Simulation summary

Crystal, Space group, observed, Functional, Computed E_gap [eV]
CdGe2I6, P-31m, -, DD-r²SCANH with spin-orbit coupling, 3.0
Sr2CrNpO6, I4/m, -, r²SCAN+U, 1.0
CsCeO2F, P4/mmm, -, hybrid DFT (HSE06), 3.6
HgBeO2, P42/mmc, -, r²SCAN+rVV10, 1.1
K2NiF4-type Rb2NiF4, -, -, DFT (r2SCAN), 3.3
BiCd2GaO6, R3, -, hybrid DFT (HSE06), 1.9
NbOI2, C2, "NbOI2 (C2): optical gap = 1.74 eV (nanostructure, 100 nm, optical absorption)", hybrid DFT (HSE06), 1.7
Cu4CdIn, F-43m, -, DFT (r2SCAN), 0.0